Computed values

compound; space group; case; method; remark; result; lab value
tetragonal Zn4MnSe4Te; No. 82; on the lattice of Cd4MnSe4Te; PET-OMat-S (machine-learned potential); -; "arithmetic mean of the Voigt and Reuss shear moduli 17.70 GPa; E_VRH 41.29 GPa; elastic constant C11 41.73 GPa; elastic constant C12 8.90 GPa; elastic constant C13 11.14 GPa; elastic constant C33 39.70 GPa"; -
tetragonal CeSF; No. 129; +1.5% biaxial strain in the (001) plane; DFT (PBEsol); -; magnetic moment per atom 0.31 Bohr magnetons per atom; -
MnPt7; I4/mmm; -; PET-OMat-S (machine-learned potential); -; V/N 15.4 Å^3/atom; -
monoclinic Fe3Ni; No. 10; -; LDA (VWN); -; "DOS near EF (about ±0.2 eV) 1.198 states/eV per atom; average Fermi velocity 2.488 10⁵ m/s; spin polarization near the Fermi level -25.23 %; maximum spin magnetic moment on a single atom 2.372 μB"; -
LiIn2BiSe2; I-4m2; -; DFT (PBEsol); without LO-TO splitting; top zone-centre optical mode 350 cm⁻¹; -
BeHgSi2As4; I-4; -; mTASK; -; direction-averaged hole mass mh (harmonic mean) 0.217 m0; -
Cr3FeAl4; P4/mmm; -; mBEEF; not the ground state; V/N 13.4 Å^3/atom; -
cubic Pt7Cu; No. 225; at 2.5 GPa; DFT (r2SCAN); -; V/N 14.8 Å^3/atom; Pt7Cu (Fm-3m) at ambient pressure: volume = 14.77 Å³/atom (diffraction)
tetragonal Mg2Cu2BiSb; No. 115; -; hybrid DFT (HSE06); -; K0 65 GPa; -
NaScS2; R-3m; -; hybrid DFT (HSE06); -; calculated Eg 2.68 eV; -
rhombohedral MgCdZn5O7; No. 160; -; DFT (PBEsol); -; V/N 12.4 Å^3/atom; -
tetragonal In4AlP3Sb2; No. 119; -; vdW-DF2; -; "elastic constant C44 30.02 GPa; polycrystalline Poisson's ratio ν (Hill average) 0.259; empirical Vickers hardness estimate 3.512 GPa; longitudinal sound velocity vl (polycrystalline) 4.048 km/s; vt (polycrystal) 2.310 km/s; θD from elastic constants 242.4 K"; -
trigonal PdAu3Ga6; No. 156; at 16 GPa; DFT (PBEsol); -; DOS near EF (about ±0.2 eV) 0.268 states/eV per atom; -
Co4NiVS8; R3m; +3% biaxial strain in the (0001) plane; MACE-MPA-0 (machine-learned potential); -; V/N 15.3 Å^3/atom; -
monoclinic C6H8N2; No. 14; at 1.5 GPa; DSH; -; calculated Eg 5.53 eV; -
MgCdPb2O4; Pmm2; -; r2SCAN+rVV10; doubtful: it includes the strain energy of another functional's geometry; ΔHf -1.50 eV/atom; -
monoclinic C8H18As2O4; No. 12; at 4 GPa; HSE06+BSE; -; "binding energy Eb of the lowest-energy direct exciton 2.837 eV; energy of the first bright exciton 4.297 eV"; -
triclinic Sc2SnTeSe4; No. 1; -; OFR2; doubtful; me* 0.78 m0; -
orthorhombic SiS2; No. 72; -; HSE06+D3; -; maximum first-shell Si–neighbour separation r_max 2.126 Å; -
rhombohedral PbCdSSe; No. 166; -; PET-MAD-S 1.6 (machine-learned potential); -; frequency of the lowest Γ-point optical mode (negative values denote imaginary frequencies) 40.57 cm⁻¹; -
monoclinic ordered Ga0.4Al0.6Sb; No. 8; -; hybrid DFT (HSE06); -; average Sb-site bond length (4 nearest neighbors) 2.667 Å; -
orthorhombic Fe2Au5Si; No. 55; -; HISS; not the ground state; magnetic moment per atom 0.78 Bohr magnetons per atom; -
cubic Sr6N2BiP; No. 225; -; hybrid DFT (HSE06); -; calculated Eg 1.14 eV; -
monoclinic O2BrF; No. 9; at 1 GPa; vdW-DF-cx; -; calculated Eg 1.79 eV; -